At the PET-OMAD-S (machine-learned potential) level, Ga3Al2As4Sb in R3m shows a bulk modulus of 60 GPa.

At the DFT-PBE level, Ge substituting for Si (site 2 of 2) in R8 Si in R-3 (1 in 32) shows a lattice constant a of 9.482 Å, a lattice constant c of 5.670 Å, a mean distance from the doped site to its 4 nearest neighbours of 2.453 Å and a change in volume per atom of 0.535 %.

According to HSE06@PBE, N on the O site (N_O) (next to 3 Sn and 1 Zn) in MgZnSn4O10 in Amm2, no. 38 (with 5% nitrogen) has a calculated widest gap near the Fermi level of 2.499 eV, a calculated gap between filled and empty levels of 2.499 eV and a net spin moment of the cell of 1 μB.

According to DFT-PBEsol, the (010) surface of GeSi2N4 in P21/m (5.9 Å film) has a surface energy of 2.53 J/m2.

At the SevenNet-0 (machine-learned potential) level, the (001) surface of titania(B) (thickness t = 12.5 Å) shows a surface energy of 0.36 J/m2. Measurements on TiO2 (rutile, P42/mnm) find a mean surface energy of 2.2 J/m² (surface enthalpy).

At the DFT-PBE level, Ga on the Si site (Ga_Si) (site 2 of 2) in Si3GeO8 in Cmmm, no. 65 (1 in every 6 substituted) shows a calculated widest gap near the Fermi level of 3.331 eV and a calculated gap between filled and empty levels of 0.000 eV.

According to PET-OMAD-S (machine-learned potential), In3Al4GaAs8 in Amm2 has a shear modulus (Hill average) of 30.05 GPa, a Young's modulus (Hill average) of 77.47 GPa, a highest zone-centre vibration of the computed cell of 346.9 cm⁻¹ and an energy of mixing from In3Ga5As8 and In3Al5As8 in the Amm2 structure of 0.092 meV/atom.

At the PBE0@PBE level, the (110) surface of rock-salt RbBr in Fm-3m (9.7 Å film) shows an electron affinity of 1.11 eV.

At the DFT-PBE level, FeMo2 in P-3m1, no. 164 shows a net moment of 0.81 μB/atom.

According to DFT-PBEsol, Pb on the Ga site (Pb_Ga) in A15 Nb3Ga (1 in every 8 substituted) has a substitution energy of 1.11 eV.

According to HSE06@PBE, BiGaCS in R3m, no. 160 has a calculated band gap of 1.87 eV.

According to DFT-PBE, Ta on the Pt site (Ta_Pt) in a sheet of platinum ditelluride (1 in every 12 substituted) has an electron affinity of 4.22 eV.

According to DFT (LDA), a sheet of gamma-InSe in R3m (1 layer) has an electron affinity of 4.74 eV. Measurements on InSe (layered, R3m) find an electron affinity of 4.45 eV (few layers).

According to DFT-r2SCAN, Mo2CSi(100) in Pmn2_1, no. 31 (thickness t = 6.0 Å) has a mean distance to the nearest neighbour of 2.089 Å, a distance between the film's outermost nuclei of 4.753 Å and a shortest distance between two atoms of 1.900 Å.

According to DFT-PBE, PdCoO2 delafossite(11-20) (thickness t = 8.6 Å) has a work function of 4.69 eV. In the lab, PdCoO2 (R-3m) shows a work function of 7.8 eV (single crystal, (0001) face, scanning tunnelling microscopy).

At the DFT-PBE level, a neutral C vacancy (V_C) (next to 6 Nb) in HfNbAlC in P-3m1, no. 164 (32-atom supercell, referenced to the pure elements) shows a defect formation energy of 3.14 eV.

At the DFT-PBEsol level, Ga3Al2Sb5(100) in Imm2, no. 44 (thickness t = 8.7 Å) shows a mean distance to the nearest neighbour of 2.647 Å, a distance between the film's outermost nuclei of 7.166 Å and a shortest distance between two atoms of 2.628 Å.

At the vdW-DF-C09 level, a neutral Mo antisite on the Se site (Mo_Se) (site 1 of 3) in Mo2Se3Te in P3m1, no. 156 (supercell size: 24 atoms) shows a net spin moment of the cell of 2 μB and a largest spin moment on one atom of 1.527 μB.

According to DFT-PBEsol, Hf on the Ta site (Hf_Ta) (5-fold site) in TaNbO5 in Pmm2, no. 25 (1 in every 4 substituted) (remark: doubtful) has a net spin moment of the cell of 0.013 μB and a largest spin moment on one atom of 0.001 μB.

At the DFT (LDA) level, a neutral Ge vacancy (site 2 of 2) in SnGe2SiO8 in P2 (24-atom cell) shows a net spin moment of the cell of 4 μB and a largest spin moment on one atom of 0.513 μB.

At the DFT-r2SCAN level, Fe2GeSi in P-6m2 shows a net moment of 0.89 μB/atom. In experiments on FeSi0.5Ge0.5 (alloy, P213), the saturation moment per atom is 0.1 μB (polycrystal, spontaneous moment).

According to DFT-PBEsol, In3AsSb2(11-20) in P3m1, no. 156 (thickness t = 9.0 Å) has an electron affinity of 3.96 eV.

At the DFT-PBEsol level, a film with its surfaces parallel to the (11-20) planes of yttrium diboride (t ≈ 12 Å, outermost Y atoms replaced with Sc) shows a work function of 3.61 eV.

At the LAK level, a 2D slab of Ge2SSe in Pmc2_1, no. 26 (2L) (remark: doubtful) shows an electron affinity of 3.26 eV.

According to DFT-PBE, Hg on the Li site (Hg_Li) in Li4SrS2Br2 in P4/mmm, no. 123 (1 in every 16 substituted) has a lattice constant a of 4.470 Å, a lattice constant c of 10.97 Å, a mean distance from the doped site to its 2 nearest neighbours of 2.706 Å and a change in volume per atom of 1.997 %.

According to PET-OMAD-S+D3(BJ) (machine-learned potential), zirconium orthogermanate(001) in I4_1/a, no. 88 (thickness t = 5.3 Å) has a surface energy of 1.41 J/m2.

According to DFT-r2SCAN, TiSnSiO6 in P1, no. 1 has an energy of formation of -2.57 eV/atom.

According to SCAN, Bi on the Ge site (Bi_Ge) (site 1 of 2) in Si3CGe2 in P3m1, no. 156 (1 in every 8 substituted) has a density of states within about 0.4 eV of the Fermi level of 0.161 states/eV per atom.

At the DFT-PBE level, Fe substituting for Zr in cubic BaZrO3 in Pm-3m (1 in 8) shows a net spin moment of the cell of 4 μB and a largest spin moment on one atom of 3.476 μB.

At the DFT-PBE level, the (010) surface of orthorhombic CaCl2 in Pnnm (9.6 Å film) shows an ionization energy of 7.77 eV.

According to PET-OMat-S+D3(BJ) (machine-learned potential), InGaN2(010) in Pmc2_1, no. 26 (thickness t = 11.8 Å) has a surface energy of 1.73 J/m2.

At the MACE-MPA-0 (machine-learned potential) level, TiMo3N4 in P-6m2 shows an energy of formation of -0.68 eV/atom.